First-principles data

| formula | space group | case | method | remark | result | experiment |
|---|---|---|---|---|---|---|
| SrPtTeO₆ | P312 | - | MACE-MPA-0 (machine-learned potential) | - | Voigt–Reuss–Hill shear modulus 40.94 GPa; modulus of elasticity (Hill average) 107.2 GPa; elastic stiffness c11 187.8 GPa; elastic stiffness c12 86.79 GPa; elastic stiffness c13 50.99 GPa; elastic stiffness c33 122.3 GPa | - |
| YPt₂Sn | Fm3̄m | - | vdW-DF2 | - | V/N 22.1 Å3/atom | - |
| Nb₂GaC MAX phase | P6₃/mmc | biaxial ε∥ = +0.75%, (0001) plane | HSE | - | computed bandgap 0.00 eV | - |
| CoPtNi | Imm2 | - | GGA-PBEsol | - | magnetic moment per atom 0.93 μB/atom | - |
| ordered Cd₀.₅Mg₀.₅S₀.₂₅Te₀.₇₅ | Amm2 | - | r²SCAN | - | CBM effective mass 0.18 m₀ | - |
| Pb₃HgS₂Se₂ | R3m | - | r²SCAN | without LO-TO splitting | maximum zone-center phonon frequency (no LO-TO splitting) 225 cm^-1 | - |
| Ga₃AlN₃As | Pm | - | SevenNet-0 (machine-learned potential) | without LO-TO splitting | maximum zone-center phonon frequency (no LO-TO splitting) 522 cm^-1 | - |
| ordered Cd₀.₂₅Zn₀.₇₅Se₀.₂₅Te₀.₇₅ | Amm2 | under biaxial strain of +1% in the (010) plane, other dimensions fixed | Stillinger-Weber (force field) | - | strain energy per atom 2.119 meV/atom; average in-plane stress (tensile positive) 1.190 GPa | - |
| MgAuCuGa | F-43m | - | SG4 | - | D(E) averaged from about 0.2 eV below to about 0.2 eV above EF 0.219 states/eV per atom; average Fermi velocity 12.56 10⁵ m/s; Voigt–Reuss–Hill shear modulus 19.28 GPa; modulus of elasticity (Hill average) 54.59 GPa; elastic stiffness c11 111.0 GPa; elastic stiffness c12 105.9 GPa | - |
| La₂AuCuGe₂ | P6̄m2 | - | GGA-PBEsol | - | ρλ along the c-axis 196.5 10⁻¹⁶ Ω m²; Poisson's ratio from the Hill-averaged bulk and shear moduli 0.278; longitudinal sound velocity vl (polycrystalline) 4.181 km/s; S-wave velocity of the polycrystalline material 2.319 km/s; elastic Debye temperature θD 273.3 K | - |
| ScGaO₃ | Pcca | - | HSE06+BSE | - | BSE refractive index at 589 nm 2.018 | - |
| Ru₄Hf₃Si | Im3̄m | - | HSE | - | computed bandgap 0.00 eV | - |
| CaWS₄ | I4₁/a | - | HSE | - | a-axis length 6.198 Å; lattice constant c 15.39 Å; calculated density 3.957 g/cm^3; ⟨dNN⟩ 2.317 Å | - |
| Zr2SiGeO8 | I-4m2 | - | PET-OMAD-S (machine-learned potential) | - | S-wave velocity of the polycrystalline material 4.214 km/s; elastic Debye temperature θD 625.1 K | - |
| Mg₂Zr₃Cu | P4/mmm | - | HSE | - | D(E) averaged from about 0.2 eV below to about 0.2 eV above EF 0.896 states/eV per atom | - |
| Na₂MnSnI₆ | R3 | - | MACE-MPA-0 (machine-learned potential) | - | formation energy from the elements -0.93 eV atom⁻¹ | - |
| LaBiO4 | I41/a | - | r²SCAN | - | V/N 15.0 Å3/atom | - |
| Ti₆ZnSi | Pm3̄ | - | r²SCAN | - | formation energy from the elements -0.30 eV atom⁻¹ | - |
| ScZrTaO₆ | P4₂nm | - | B1WC | - | computed smallest direct gap 4.906 eV | - |
| WRh2Cu | Fmmm | - | DFT-LDA | - | D(E) averaged from about 0.4 eV below to about 0.4 eV above EF 0.504 states/eV per atom | - |
| CsInCl₃ | Fm3̄m | - | AM05 | - | computed smallest direct gap 1.933 eV | CsInCl3 (charge-ordered distorted double perovskite, I4/m): optical gap = 2.9 eV (300 K, optical absorbance in diamond anvil cell) |
| AgGeTaO₅ | C2/c | - | GGA-PBEsol | doubtful | orientationally averaged effective hole mass (harmonic average) 3.929 m₀ | - |
| TiMo₂S₅Se | P3m1 | - | GFN1-xTB (tight binding) | doubtful: it relaxed to a cell whose proportions differ from the given one's by over 8% | V/N 17.9 Å3/atom | - |
| ordered Mg₀.₄Zn₀.₆ | R3̄m | - | r²SCAN | - | K0 54 GPa | - |